When BaSr2Sc2O6 (I4/mmm) is calculated with HSE, the lattice constant a is 4.092 Å, the lattice constant c is 20.66 Å, the density is 4.787 g/cm³ and the mean distance to the nearest neighbour is 2.145 Å.
We ran r²SCAN on WPt4Ag3 (I4/mmm) and found that its density is 16.71 g/cm³, its mean distance to the nearest neighbour is 2.750 Å, its lattice constant a is 4.030 Å, its lattice constant c is 15.76 Å and its mean distance from the Ag site to its 12 nearest neighbours is 2.853 Å.
We ran rev-vdW-DF2 on AlBiSe (Cmc2_1) and found that its density of states within about 0.2 eV of the Fermi level is 0.164 states/eV per atom.
We ran GGA-PBEsol on CrFe5Al2 (I4/mmm) (+1.2% uniaxial strain along [001]) and found that its volume is 11.0 Å³ per atom.
When MoFe2B4 (Immm) (+1% biaxial strain in the (001) plane) is calculated with MACE-MPA-0 (machine-learned potential), the volume is 8.3 Å³ per atom. In the lab, unstrained MoFe2B4 (Immm) shows a volume of 8.47 Å³/atom (diffraction).
When Zn2Sn2P3Sb (C2) is calculated with MACE-MPA-0 (machine-learned potential), the formation energy is -0.14 eV per atom.
We ran r²SCAN on SrPdCuAsSb (P4/nmm) and found that its volume is 21.1 Å³ per atom.
We ran GGA-PBEsol on Ba2UMgS6 (Fm-3m) and found that its volume is 24.7 Å³ per atom.